r2SCAN+D3(BJ) predicts that Hf2Ta2S5Se3 [P3m1] (at 3 GPa) has a cell volume per atom of 20.4 Å³/atom. rev-vdW-DF2 gives Al$_{3}$B$_{4}$N$_{4}$P$_{3}$ [Imm2, #44] a cell volume per atom of 10.7 Å³/atom. SevenNet-0 (machine-learned potential) predicts that Ta6PdPt [Pm-3] (-1.6% uniaxial strain along [111]) has a cell volume per atom of 17.6 Å³/atom. LAK predicts that BaCaPH [P6$_{3}$mc, #186] has a cell volume per atom of 27.5 Å³/atom. DFT-PBEsol gives Ru$_{6}$PtNi$_{2}$ [P$\bar{3}$m1, #164] (at 6 GPa) a cell volume per atom of 12.8 Å³/atom. DFT-r2SCAN predicts that Ti$_{3}$NbCoAl$_{5}$ [P4mm, #99] (-1% uniaxial strain along [001]) has a cell volume per atom of 15.1 Å³/atom. Experimentally, C7H6Cl4N2O2 (Cc) at ambient pressure has a volume of 13.28 Å³/atom (295 K, diffraction). rVV10 predicts that C$_{7}$H$_{6}$Cl$_{4}$N$_{2}$O$_{2}$ [Cc, #9] (at 2 GPa) has a cell volume per atom of 11.7 Å³/atom. DFT-PBEsol gives Ca$_{6}$IrO [P$\bar{3}$1m, #162] a cell volume per atom of 30.8 Å³/atom. DFT-r2SCAN predicts that BeHgPbSe$_{4}$ [I$\bar{4}$, #82] has a cell volume per atom of 27.1 Å³/atom. MACE-MPA-0 (machine-learned potential) gives Ba$_{2}$PtHgN [P4/mmm, #123] a cell volume per atom of 27.6 Å³/atom. r2SCAN+D3(BJ) predicts that BeZnSeTe [Pmm2, #25] (-2% biaxial strain in the (010) plane) has a cell volume per atom of 21.5 Å³/atom. DFT-r2SCAN gives TiB12 [Fm-3m] a cell volume per atom of 7.6 Å³/atom. PET-MAD-S 1.6 (machine-learned potential) predicts that Pt2Al [Pnma] (+1.2% biaxial strain in the (010) plane) has a cell volume per atom of 14.8 Å³/atom. SevenNet-0+D3(BJ) (machine-learned potential) gives CH2Br2 [C2/c] a cell volume per atom of 18.1 Å³/atom. DFT-HSE06 gives MgCd2Sn2Se5 [R-3m] a cell volume per atom of 24.2 Å³/atom. DFT-PBEsol predicts that TaV$_{7}$ [I4/mmm, #139] has a cell volume per atom of 13.6 Å³/atom. DFT-PBEsol gives AgInSn [C2/m] (-2% uniaxial strain along [001]) a cell volume per atom of 24.0 Å³/atom. In the lab, Ni3Sn (Pm-3m) shows a volume of 13.03 Å³/atom (diffraction). DFT-PBEsol gives L12 Ni$_{3}$Sn a cell volume per atom of 12.4 Å³/atom. PET-OMAD-S (machine-learned potential) predicts that TiPt$_{3}$Al$_{5}$ [Imm2, #44] has a cell volume per atom of 17.3 Å³/atom. When Ca3GeO (Pm-3m) at ambient pressure is measured, the volume is 21.14 Å³/atom (diffraction). MACE-MPA-0 (machine-learned potential) gives cubic antiperovskite Ca$_{3}$GeO (at 4 GPa) a cell volume per atom of 20.6 Å³/atom. optB88-vdW+U predicts that Zn8SeTe7 [Pmm2] has a cell volume per atom of 28.2 Å³/atom. DFT-r2SCAN gives MgGa$_{2}$HfO$_{6}$ [R3, #146] (-1.5% uniaxial strain along [0001]) a cell volume per atom of 10.4 Å³/atom. N12 predicts that NaCaP [F$\bar{4}$3m, #216] has a cell volume per atom of 24.6 Å³/atom. DFT-PBEsol predicts that MgSnSb$_{2}$O$_{8}$ [C2/m, #12] has a cell volume per atom of 13.5 Å³/atom.